compound & space group & observed & functional & volume [Å³ per atom] \\
\hline
half-Heusler LuNiSb & - & volume 20.04 Å³/atom (diffraction) & DFT (r2SCAN) & 20.1 \\
tetragonal Al1 Na1 Se2 & I4/mcm & Al1 Na1 Se2 (C2/c): volume 24.88 Å³/atom (diffraction) & HSEsol & 22.3 \\
monoclinic H1 Na1 O5 Si2 & Cc & - & DFT (r2SCAN) & 13.1 \\
tetragonal F1 Li1 Ra1 Se1 & P4/nmm & - & hybrid DFT (HSE06) & 22.9 \\